First-principles data

Q: What does RPBE give for Nb₂WGe₆ (C222)?
A: The density of states within about 0.2 eV of the Fermi level is 0.353 states/eV per atom.

Q: What does PBEsol+D3(BJ) give for Ba2ZnBi2 (Ibam) (-1.5% biaxial strain in the (010) plane)?
A: The energy relative to the unstrained cell is 4.920 meV/atom and the mean in-plane stress, positive in tension is -1.554 GPa.

Q: What does DFT (PBEsol) give for InAlN₂ (P3m1) (remark: doubtful)?
A: The static dielectric constant is 11.

Task: estimate the HSE06@PBE result for KLuS₂ (R3̄m).
Answer: computed band gap 3.4 eV
Experimentally, it has an optical gap of 4.03 eV (at room temperature, by photoluminescence excitation, on Eu-doped single-crystalline platelets).

Q: What does DFT (LDA) give for Zn₃S₂Se (P3m1)?
A: The electron effective mass is 0.12 m_e.

Q: What does DFT (r2SCAN) give for W₃Re (R3̄m) (keeping the W₃Mn lattice)?
A: The density of states within about 0.2 eV of the Fermi level is 0.602 states/eV per atom and the mean Fermi velocity is 7.548 10⁵ m/s.

Task: estimate the PET-OMat-S+D3(BJ) (machine-learned potential) result for HgZn₃S₃Se (P3m1) (remark: without LO-TO splitting).
Answer: highest zone-center phonon 337 cm-1

Q: What does PBEsol+U give for Cr2S3 (R-3)?
A: The largest spin moment on one atom is 3.011 μB.
When Cr2S3 (R-3) is measured, the ordered moment is 1.36 μB (β, for Cr, 4.2 K, Cr II site).

Task: estimate the DFT (PBEsol) result for LuBiAl2O6 (P4/mmm) (remark: doubtful).
Answer: hole mass (harmonic mean over directions) 1.001 m_e

Task: estimate the HSE06@PBE result for KLiHI (P4mm) (+3% biaxial strain in the (100) plane, other dimensions held).
Answer: computed smallest direct gap 4.577 eV

Task: estimate the DFT (PBE) result for GaAlSb2 (Pmn21).
Answer: hole mass (harmonic mean over directions) 0.076 m_e, shear modulus (Hill average) 29.24 GPa, Young's modulus (Hill average) 72.72 GPa, Poisson's ratio (Hill average) 0.243 and Vickers hardness (empirical estimate) 4.416 GPa
Measurements on Al0.5Ga0.5Sb (alloy, F-43m) find a Knoop hardness of 335 kgf/mm² (polycrystal).

Task: estimate the DFT (PBEsol) result for Cu₄In₃AlO₈ (P2/m) (+1% strain applied along the [001] axis).
Answer: energy relative to the unstrained cell 0.915 meV/atom and uniaxial stress, positive in tension 2.404 GPa